Computed values

Crystal, Space group, Case, Theory, Remark, Result, experimental value
anticotunnite sodium monosulfide, -, compare: structure, PBE, -, volume in PBE 21.73 Å³ per atom; formation energy in PBE -1.044 eV per atom, "Na2S (Fm-3m): volume 23.39 Å³/atom (diffraction), formation enthalpy -364.8 kJ/mol (298 K)"
La4Fe3O12, #2, -, r2SCAN+U, -, formation energy -2.7 eV/atom, -
FeMo2O4, #63, -, r2SCAN+U, -, formation energy -1.7 eV/atom, -
KMn4NCl6, #216, -, r2SCAN+U, -, magnetic moment 0.0 μB/atom, -
LiErO2, I41/amd, -, PBE, -, volume 13 Å³/atom, volume 12.53 Å³/atom (diffraction)
CaPdF4, #140, -, HSE06, -, calculated least direct gap 3.44 eV, -
bismuth(III) iodide (BiI3), #63, -, PBE, -, magnetic moment 0.0 μB/atom, -
TaV2B4S, P-6m2, -, r2SCAN, -, bulk modulus 258 GPa, -
Sr2RuO3Cl, #129, -, r2SCAN+rVV10, the magnetic order is undecided, magnetic moment 0.1 μB/atom, -
AlCrF5, C2/c, -, PBE, -, calculated least direct gap 1.47 eV, -
Li3Sr4H12, #139, -, r2SCAN, -, magnetic moment 0.0 μB/atom, -
double perovskite Gd2NiMnO6, -, -, PBE, -, volume 11 Å³/atom, -
GeV5O12, #65, -, r2SCAN, -, magnetic moment 0.3 μB/atom, -
LaYAg2Te4, P-3m1, -, r2SCAN+rVV10, -, formation energy -1.1 eV/atom, -
trisodium hexafluorochromate (Na3CrF6), #163, -, r2SCAN+U, -, calculated least direct gap 4.29 eV, -
ordered MnIn0.25Al0.75, #123, -, r2SCAN, -, magnetic moment 0.0 μB/atom, -
Cs4Tc6S13, #15, -, HSE06, -, calculated least direct gap 1.69 eV, -
manganous oxide (MnO), #194, transition: Néel, "r2SCAN+U fit to orders, mean field", -, mean-field Néel temperature by the fit to orders 229 K, -
TiMn4Co10Ge5, I4/m, -, r2SCAN, -, density 8.70 g/cm³; energy above competing phases -3 meV/atom; cohesive energy 4.53 eV/atom; states at Fermi level 0.26 per eV per atom, -
CoRhPd2Sn4, Pm, -, r2SCAN, -, formation energy -0.3 eV/atom, -
Mg4Ni2PtO8, #139, -, r2SCAN+U, -, magnetic moment 0.0 μB/atom, -
Na7LiCaAs, #129, NM calculation, PBE, -, volume 32 Å³/atom, -
LiAgC2, P-6m2, -, HSE06, -, calculated band gap 2.2 eV, -
Mo2Re2C3, #194, -, PBE, -, formation energy -0.1 eV/atom, -